Calculated properties

crystal  space group  system  measured  method  V/N [Å³ per atom]
wurtzite GaAs  P63mc  -  GaAs (F-43m): volume = 22.59 Å³/atom (diffraction)  DFT-LDA  22
SnZn6Sc6Si2  C2/m, no. 12  -  -  SevenNet-l3i5 (machine-learned potential)  18
keatite (SiO2)  -  -  volume = 13.22 Å³/atom (293 K, diffraction)  non-SCC DFTB (tight binding)  13
BiPd  Pmma, no. 51  -  BiPd (P63/mmc): volume = 22.04 Å³/atom (diffraction)  rev-vdW-DF2  23
CH7Ga3O  P-1, no. 2  -  -  r2SCAN+D3(BJ)  15
FeI3  P-31m, no. 162  -  -  BEEF-vdW  40
21H-SiC  P3m1, no. 156  -1% equibiaxial strain in (0001)  unstrained SiC (24-layer polytype, R3m): volume = 10.37 Å³/atom (diffraction)  HSE06 hybrid DFT  10
Ga2AsSb  R3m, no. 160  +2% equibiaxial strain in (10-10)  -  DFT (PBEsol)  26
Al5Sb4As  R-3m  -  -  TM  22
Ni2CoHf3Si3  P3m1, no. 156  -  -  DFT (PBEsol)  16
WZnSe4  P21212, no. 18  -  -  DFT (PBEsol)  22
RhIrZrMg  P-42m, no. 111  -  -  r2SCAN meta-GGA  16
Fe5Si  P-3m1, no. 164  +1% equibiaxial strain in (0001)  -  DFT (PBEsol)  11
MnCs2F2I4  I4/mmm, no. 139  -  -  PET-OMat-S (machine-learned potential)  40
Mn3Fe4HgO12  C2/m  -  -  PBE+U  11
2H-AlCuO2  P63/mmc, no. 194  -  volume = 9.99 Å³/atom (diffraction)  rigid-ion Morse (force field)  10
Al4NiSc2Ge2  I4/mmm, no. 139  -  -  r2SCAN meta-GGA  17
InGaY2N4  Cmmm, no. 65  -  -  HSE06 hybrid DFT  13
GaIn5P5As  P3m1, no. 156  -  -  vdW-DF2  28
Sc2C  P-3m1, no. 164  external pressure of 8 GPa  -  HSE06 hybrid DFT  17
Hf6MoSi  Pm-3  -  -  MS-PBEl  19
Pb2Pd9Ge  P-3m1, no. 164  -  -  DFT (PBEsol)  16
γ-CuI  F-43m, no. 216  -  volume = 29.08 Å³/atom (diffraction)  DFT (PBEsol)  27
Ba6FeCoC8  P-1  -  -  r2SCAN meta-GGA  21